How well do first-principles methods describe ErCu4Cd (F-43m)?

Volume: calculated: PBE 15.53 Å³/atom; r2SCAN 14.96 Å³/atom | expt.: 15.40 Å³/atom (diffraction)